First-principles data

1. Ti₂NiP [P2₁/m, No. 11]: N12 average DOS within approximately ±0.2 eV of the Fermi level 0.850 states/eV per atom
2. IrCo [P3̄m1, No. 164], (101̄0) slab, film 9.2 angstroms in thickness: DFT (r2SCAN) average DOS within approximately ±0.2 eV of the Fermi level 1.051 states/eV per atom, spin polarisation near the Fermi level -17.08 %, largest local magnetic moment (spin contribution) 2.110 Bohr magnetons
3. NpAl₄ [C2/c, No. 15], Zn incorporated on the Al sublattice (12-fold site), sublattice concentration 1/24: DFT-PBEsol (remark: not the ground state) unit-cell parameter a 7.476 Å, b lattice parameter 13.70 Å, c-axis length 4.399 Å, mean dopant–neighbour distance over the 12 closest atoms 2.998 Å, per-atom volume change ΔV/V_0 -0.083 %
4. SrLa₄Ag₅ [P4/mmm, No. 123], (110) slab, film 8.0 angstroms in thickness: hybrid DFT (HSE06) (remark: doubtful: it includes the strain energy of another functional's geometry) specific surface energy 0.75 J m-2
5. Pb₂Si₃Ge₅ [Imm2, No. 44]: PET-OMAD-S (machine-learned potential) formation energy 0.16 eV per atom
6. LaCN₂Cl [P2₁/m, No. 11]: DFT-PBEsol formation energy -1.33 eV per atom
7. elemental silver, (311) slab, film 12.2 angstroms in thickness: SCC-DFTB (tight binding) average DOS within approximately ±0.2 eV of the Fermi level 0.315 states/eV per atom
8. hexagonal Fe₃Sn, Mg incorporated on the Sn sublattice, sublattice concentration 1/6: hybrid DFT (HSE06) average DOS within approximately ±0.4 eV of the Fermi level 0.306 states/eV per atom, spin polarisation near the Fermi level -29.06 %, largest local magnetic moment (spin contribution) 3.154 Bohr magnetons
9. Zr₄NiGa [I422, No. 97], (100) slab, film 10.0 angstroms in thickness: DFT-PBEsol calculated energy gap 0.00 eV
10. CdSnAsSb [I2₁2₁2₁, No. 24], neutral Cd antisite on the Sb site, relative to the pure elements, supercell of 32 atoms: DFT-PBEsol formation energy E_f 0.96 eV
11. Ni₅CuGe₂ [Pbam, No. 55], Al incorporated on the Ge sublattice, sublattice concentration 1/8: DFT (r2SCAN) substitution energy -0.97 eV
12. Ni₃Sb₄O₆F₆ [I4̄3m, No. 217], N incorporated on the O sublattice, sublattice concentration 1/12: DFT (r2SCAN) (remark: not the ground state) largest local magnetic moment (spin contribution) 1.750 Bohr magnetons
13. ReB2-type RuB2 [P63/mmc]: r²SCAN+rVV10 (remark: doubtful: it includes the strain energy of another functional's geometry) formation energy -0.29 eV per atom
14. La₂Ni₂GeSi [P6̄m2, No. 187], (112̄0) slab, film 6.1 angstroms in thickness: DFT-PBEsol specific surface energy 1.47 J m-2
15. ZrTaC₂ [P4/nmm, No. 129], (100) slab, film 9.6 angstroms in thickness: vdW-DF-cx (remark: doubtful) average DOS within approximately ±0.2 eV of the Fermi level 0.401 states/eV per atom
16. KCrTe₂ [R3̄m, No. 166]: r²SCAN+rVV10 net magnetization 0.75 μ_B/atom
17. La₃HfBi₅ [P6₃/mcm, No. 193], Y incorporated on the La sublattice, sublattice concentration 1/12: vdW-DF (remark: doubtful: it includes the strain energy of another functional's geometry) substitution energy 0.60 eV
18. dihafnium silicide [I4/mcm, No. 140], Pd incorporated on the Si sublattice, sublattice concentration 1/8: optB86b-vdW (remark: doubtful: it includes the strain energy of another functional's geometry) substitution energy 1.43 eV
19. LiLuS₂ [I4₁/amd, No. 141]: N12 electron effective mass m* 0.38 m0
20. CoPdNi [C2/m, No. 12]: EAM (force field) lowest zone-center optical phonon frequency (negative if imaginary) 96.13 cm-1
21. Co₄PdNi [P6̄m2, No. 187], (112̄0) slab, film 3.8 angstroms in thickness: PBEsol+SOC net magnetization 1.42 μ_B/atom
22. CsK₂InCl₆ [R3, No. 146], Sr incorporated on the K sublattice (site 2 of 2), sublattice concentration 1/6: DFT (r2SCAN) total magnetization of the cell 1 Bohr magnetons, largest local magnetic moment (spin contribution) 0.359 Bohr magnetons
23. chalcopyrite ZnSiAs2 [I-42d]: DD-RSH-CAM calculated maximum bandgap in the neighbourhood of the Fermi energy 1.809 eV, calculated energy separation between the highest filled and lowest empty states 1.809 eV [experiment: band gap 1.7 eV]
24. indium(III) arsenide, C incorporated on the As sublattice, sublattice concentration 1/16: PBEsol+D3(BJ) (remark: doubtful: it includes the strain energy of another functional's geometry) substitution energy 2.87 eV
25. Co₄InSe₈ [F4̄3m, No. 216], Ge incorporated on the In sublattice, sublattice concentration 1/4: DFT (r2SCAN) substitution energy 0.31 eV
26. HNiOF [R3m, No. 160]: DFT (r2SCAN) largest local magnetic moment (spin contribution) 1.701 Bohr magnetons
27. Sb₃Te₂Se₂ [C2/m, No. 12]: DFT (r2SCAN) average DOS within approximately ±0.4 eV of the Fermi level 0.368 states/eV per atom
28. LaIr₂B₂N [I4/mmm, No. 139], Rh incorporated on the Ir sublattice, sublattice concentration 1/10: hybrid DFT (HSE06) average DOS within approximately ±0.4 eV of the Fermi level 0.113 states/eV per atom
29. In₃Ga₅Se₄S₄ [Pm, No. 6], 2D sheet, 1-layer: DFT (r2SCAN) (remark: doubtful) conduction band minimum below the vacuum level 3.94 eV
30. OsOF₃ [Cmcm, No. 63]: rVV10 calculated energy gap 0.00 eV
31. Ag₂Te₃Mo₃O₁₆ [C2, No. 5], neutral Te self-interstitial, supercell size: 24 atoms: LDA+U (remark: doubtful: a missing or small moment may come from starting with too little spin, or none) total magnetization of the cell 0.000 Bohr magnetons, largest local magnetic moment (spin contribution) 0.000 Bohr magnetons
32. Na₅Cl₄Br [C2/m, No. 12], (110) slab, film 7.6 angstroms in thickness: SevenNet-l3i5 (machine-learned potential) specific surface energy 0.34 J m-2